Computed values

Calculations on HfCrCN in R3m with SevenNet-l3i5 (machine-learned potential) (remark: not the ground state) yield a formation energy of -0.71 eV per atom.
Calculations on ScSb3SeTe5 in Cm with PBE+D3(BJ) yield a formation energy of -0.38 eV per atom.
With DFT (PBEsol), we obtain for MnCsH3 in Pm-3m a formation energy of 0.12 eV per atom.
Measurements on TiO2 (P42/mnm) find a formation enthalpy of -943.9 kJ/mol (298 K, CODATA review of thermochemical data). Calculations on TiO2 (titania) in Pnma with r2SCAN meta-GGA (remark: doubtful: it includes the strain energy of another functional's geometry) yield a formation energy of -3.30 eV per atom.